Q: What does MACE-MPA-0 (machine-learned potential) give for a neutral missing O atom (v_O) (next to 2 Ti) in BaTiO₃ (barium titanate) (Pm, #6) (under -1% of biaxial strain in the (001) plane, 30-atom cell, from the pure elements)?
A: The ΔE_f is 5.3 eV.

Task: estimate the DFT-PBEsol result for a 4H-silicon carbide(101̄0) slab (P6₃mc, #186) (5.4 Å film, hydrogen-capped).
Answer: E_vac − E_VBM 5.1 eV

Q: What does DFT-PBEsol give for P substituting for Si in FeSi-type RuSi (P213) (1 in 16)?
A: The lattice constant a is 4.690 Å, the average bond length at the dopant site (13 nearest neighbors) is 2.707 Å and the per-atom volume change ΔV/V_0 is 0.141 %.

Q: What does PET-OMat-S (machine-learned potential) give for zinc-blende magnesium telluride?
A: The V/N is 35 Å³ per atom.
Measurements on MgTe (P63mc) find a volume of 33.00 Å³/atom (diffraction).

Task: estimate the DFT-PBE result for an ordered Cd₀.₅Zn₀.₅S(112̄0) slab (P3m1, #156) (3.9 Å film).
Answer: electron affinity 3.6 eV

Q: What does PBE+D3(BJ) give for Sb substituting for Sn in TaSnSe4 (P-3m1) (1 in 4)?
A: The lattice constant a is 3.645 Å, the lattice constant c is 12.18 Å, the average bond length at the dopant site (6 nearest neighbors) is 2.720 Å and the per-atom volume change ΔV/V_0 is 0.556 %.

Task: estimate the DFT-PBEsol result for a neutral C interstitial (Cᵢ) in ZnAg₃ (P6₃/mmc, #194) (24-atom cell) (remark: doubtful).
Answer: DOS near E_F (about ±0.4 eV) 0.273 states/eV per atom

Q: What does revTPSS give for an YSc₂InN₄(100) slab (I4̄m2, #119) (6.9 Å film)?
A: The calculated band gap is 1.0 eV.

Q: What does PET-MAD-S 1.6 (machine-learned potential) give for TaW₂MoN₄ (P3m1, #156)?
A: The ΔE_f is -0.5 eV per atom.

Task: estimate the optB88-vdW result for a MoGeSi(110) slab (I4mm, #107) (9.2 Å film).
Answer: work function 4.5 eV

Task: estimate the DFT (r2SCAN) result for a neutral missing Ge atom (v_Ge) (site 1 of 2) in GeSi₂N₄ (Pm, #6) (42-atom cell).
Answer: total magnetic moment per cell 4 Bohr magnetons and maximum local spin moment 0.792 Bohr magnetons

Task: estimate the DFT (LDA) result for a W₄BO(100) slab (I4̄m2, #119) (6.5 Å film).
Answer: work function 4.8 eV